Computed values

Crystal, Space group, System, Theory, Theoretical minimum direct band gap [eV], measured
Cs3AgF4, "Immm, no. 71", -, HISS, 4.870, -
(100)-oriented Sr2GaNbO6 surface, "I4/m, no. 87", 5.5 Å slab, HSE06, 4.868, "bulk Sr2GaNbO6 (I4/m): band gap = 3.8 eV (powder, diffuse reflectance)"
(11-20)-oriented MgCuP surface, "P63mc, no. 186", 7.9 Å slab, HSE12s, 1.731, -
(100)-oriented Ca4PbTe5 surface, "I4/mmm, no. 139", 4.5 Å slab, LDA, 1.873, -